Within GGA-PBEsol, β-BeO is found to have a cell volume per atom of 7.2 Å3/atom. Experiment gives it a volume of 6.97 Å³/atom (diffraction).

L12 AlCu₃ (Pm3̄m) was studied in PET-OMAD-S (machine-learned potential), where its cell volume per atom equals 12.0 Å3/atom.

LaB₆ (Pm3̄m) was studied in MACE-MPA-0 (machine-learned potential), where its cell volume per atom equals 10.4 Å3/atom. Experimentally, it has a volume of 10.26 Å³/atom (diffraction).

rutile MgF₂ (P4₂/mnm) (ε_[001] = -1%, uniaxial) was studied in PET-MAD-S 1.6 (machine-learned potential), where its cell volume per atom equals 10.8 Å3/atom. When unstrained MgF2 (P42/mnm) is measured, the volume is 10.73 Å³/atom (diffraction).